DFT results

crystal, space group, system, functional, remark, ΔH_f [eV per atom], experimental value
intermetallic Fe₇Pt₂Co₅, P4/mmm, -, DFT (r2SCAN), doubtful: it includes the strain energy of another functional's geometry, -0.2, -
AgInMgSSe₂, P1, "ordering with P1 symmetry, 50% of pairs unlike", hybrid DFT (HSE06), -, -0.8, -
strontium indium germanide SrIn₄Ge₃, P4/mmm, -, DFT (LDA), doubtful: it includes the strain energy of another functional's geometry, -0.1, -
tantalum iridium phosphide TaIrP, Pnma, -, DFT (r2SCAN), -, -0.7, -
nickel indium tin antimonide Ni₆In₂SnSb, P-6m2, -, hybrid DFT (HSE06), doubtful: it includes the strain energy of another functional's geometry, -0.2, -
intermetallic V₄Ni, Fmmm, -, RPA@r2SCAN, -, -0.1, -
LaY4, Cmmm, -, DFT (r2SCAN), -, 0.0, -
intermetallic La₂Ga₂ZnCd, P-3m1, -, DFT (PBEsol), -, -0.5, -
HfNbS₃Te, P3m1, -, PET-OMat-S (machine-learned potential), doubtful: it includes the strain energy of another functional's geometry, -1.0, -
barium platinum copper germanide Ba₂Pt₄CuGe₃, P-4m2, -, MS2, doubtful: it includes the strain energy of another functional's geometry, -0.6, -
intermetallic Co₆CuAu, P2/m, -, N12, -, 0.2, -
TaS2, Fmm2, started as Fmm2, LDA+SOC, -, -1.2, TaS2 (phase not stated): formation enthalpy = -354 kJ/mol (298.15 K)
bismuth telluride BiTe, F-43m, -, rSCAN, -, 0.2, "BiTe (P-3m1): formation enthalpy = -34 kJ/mol (298 K, EMF of concentration cells)"
intermetallic NbCu₃, Fm-3m, -, hybrid DFT (HSE06), doubtful: it includes the strain energy of another functional's geometry, 0.2, -
intermetallic Pt₃Cu₂, R-3m, -, TM, doubtful: the cell isn't fully relaxed, 0.0, -
intermetallic Mn₂Ga₃, P4/m, FM state, DFT (r2SCAN), doubtful, -0.2, -
C₇H₃F₂Sb, P2₁/m, -, r2SCAN+D3(BJ), -, -0.2, -
HfZr3TiO10, R3m, -, DFT (r2SCAN), -, -3.6, -
AgAl, Pm-3m, -, PET-MAD-S 1.6 (machine-learned potential), -, 0.1, -
TiWS3Se, P3m1, -, r2SCAN-L, doubtful: it includes the strain energy of another functional's geometry, -1.0, -
intermetallic URuAl₅, P4/mmm, -, DFT (PBEsol), not the ground state, -0.3, -
intermetallic Nb₅Mo₃, P4/mmm, -, DFT (r2SCAN), -, -0.1, -
C7H4Br2Se, P21/m, -, HSE06+D3(BJ), -, 0.2, -
As₂AuIn₃S₂, P-4m2, -, vdW-DF-C09, -, -0.2, -